Calculated properties

[HSE06+D3(BJ)-ATM] MoSe4W (Pmmn, orthorhombic), +0.5% uniaxial strain along [010]: calculated E_g = 1.30 eV [experiment: Mo0.5W0.5Se2 (monolayer, P63/mmc): optical gap = 1.63 eV (monolayer, 12 K, photoluminescence)]
[WC] GeNi2 (Pnma, orthorhombic), -2% biaxial strain in the (100) plane: calculated E_g = 0.00 eV